First-principles data

formula  space group  case  functional  remark  result  experimental value
tetragonal KGaF4  I-4m2, #119  -  DFT (PBE)  -  me* 0.71 m₀  -
cubic BiFeTe3  Pm-3m, #221  -  AM05  doubtful  magnetic moment 0.54 μB/atom  -
cubic Ta4C3N  Pm-3m, #221  -  DFT (PBEsol)  -  average volume per atom 10.8 Å3/atom  -
tetragonal Sr2TiSnO6  P4/mmm, #123  -  r2SCAN meta-GGA  -  calculated Eg (direct) 2.811 eV  -
α-W2C  P-3m1, #164  -1.6% (0001) biaxial strain  r2SCAN meta-GGA  -  average volume per atom 12.3 Å3/atom  -
rhombohedral CdNiO2  R-3m, #166  constrained to the MgNiO2 lattice  DFT (PBE)  -  magnetic moment 0.50 μB/atom  -
tetragonal GeSi3  P-4m2, #115  -  HSE06@PBE  -  calculated Eg (direct) 1.212 eV  -
Ca2ZrPbO6  P4/mmm  -  MACE-MPA-0+D3(BJ) (machine-learned potential)  -  single-crystal elastic constant C44 45.55 GPa; Poisson's ratio from the Hill-averaged bulk and shear moduli 0.304; vL (polycrystal) 6.572 km s⁻¹; polycrystalline transverse sound velocity 3.486 km s⁻¹; elastic-constant Debye temperature TD 474.5 K  -
triclinic Ga6P3As2Sb  P1, #1  -  MACE-MPA-0+D3(BJ) (machine-learned potential)  -  ΔEf -0.31 eV atom⁻¹  -
α-Si3N4  P31c, #159  -0.5% (0001) biaxial strain  DFT (PBE)  -  calculated Eg (direct) 4.815 eV  unstrained Si3N4 (P31c): optical gap = 5.6 eV (powder, diffuse reflectance edge)
In2Ga3N5  R3m  -  PET-MAD-S 1.6 (machine-learned potential)  -  ΔEf -0.37 eV atom⁻¹  -
rhombohedral Li8TiO6  R-3, #148  -  TASK  doubtful  me* 5.36 m₀  -
rhombohedral InAlAsSb  R3m, #160  -1.5% axial strain in the [0001] direction  DFT (PBE)  -  mean transverse normal strain 0.326 %  -
orthorhombic Sn4SSe2Te  Pmm2, #25  (001)-plane biaxial strain: +2%, cell clamped out of plane  DFT-LDA  -  strain energy 8.289 meV per atom; half-trace of the in-plane stress tensor (compression negative) 2.360 GPa  -
monoclinic Cu2SnS3  -  -3% (001) biaxial strain  DFT (PBE)  -  distance from Sn to its farthest first-shell neighbor 2.544 Å; ε⊥ (normal to the (001) plane) 2.352 %  -
trigonal AuCuSn2  P-3m1, #164  -  DFT (PBEsol)  -  average volume per atom 20.3 Å3/atom  -